With GGA-PBE, we obtain for La2ScAlO6 [R-3, no. 148] an a-axis length of 5.615 Å, a lattice parameter c of 13.53 Å, a volumetric mass density of 6.009 g/cm³, a mean nearest-neighbour (NN) spacing of 2.046 Å and an average distance from La to its 3 nearest neighbors of 2.414 Å.

With GGA-PBEsol, we obtain for the CoNiGeSi(100) surface [P2_1, no. 4] (4.6 Å film) a density of states within about 0.2 eV of the Fermi energy of 0.645 states/eV per atom.

Calculations on the (0001) surface of Ag2In3 [P-3m1] (11.7 Å film) with r²SCAN yield a mean nearest-neighbour (NN) spacing of 2.888 Å, a separation of the film's two opposite outermost atomic planes of 10.45 Å and a smallest interatomic separation of 2.833 Å.

Calculations on stolzite (lead(II) tungstate) with GGA-PBEsol yield a theoretical energy band gap of 3.1 eV. Experiment gives it an optical gap of 3.8 eV (Urbach fit of room-temperature absorption edge).